DFT results

compound; space group; system; theory; remark; result; measured
rhombohedral indium(II) sulfide; #166; -; HSE06+D3(BJ); -; calculated lowest direct band-gap energy E_dir 1.642 eV; InS (orthorhombic, Pnnm): smallest direct gap 2.58 eV (single crystal, 10 K, optical absorption)
tetragonal GaInCu2S4; #82; on the lattice of Cu2InGaSe4; r²SCAN+D3(BJ); -; calculated lowest direct band-gap energy E_dir 0.240 eV; -
orthorhombic CaBa2Na3P2Sb; #38; -; r²SCAN; -; electron effective mass 0.41 mₑ; -
orthorhombic Sr4SSe3; #65; -; GGA-PBEsol; -; B_0 47 GPa; -
trigonal HgCd2Mg3Se6; #156; -; r²SCAN; -; electron effective mass 0.14 mₑ; -
orthorhombic Zr2CaTeO8; #65; +3% biaxial strain in the (001) plane; r²SCAN+rVV10; -; volume per atom 13.3 Å^3/atom; -
orthorhombic Cd2MgBeTe2Se2; #35; -; DD-RSH-CAM; -; calculated band gap E_g 2.27 eV; -
MgFePt2; P4/mmm; -; SevenNet-l3i5 (machine-learned potential); doubtful: it relaxed to a cell whose proportions differ from the given one's by over 8%; "Hill-averaged shear modulus G_H 58.12 GPa; Hill-averaged Young's modulus 159.5 GPa; C11 317.8 GPa; C12 143.5 GPa; C13 161.7 GPa; C33 305.7 GPa"; -